Experiment gives Ti (P63/mmc) at ambient pressure a volume of 17.66 Å³/atom (diffraction). According to GFN1-xTB (tight binding), ω-Ti (P = 12 GPa) has a volume of 17.0 Å³ per atom.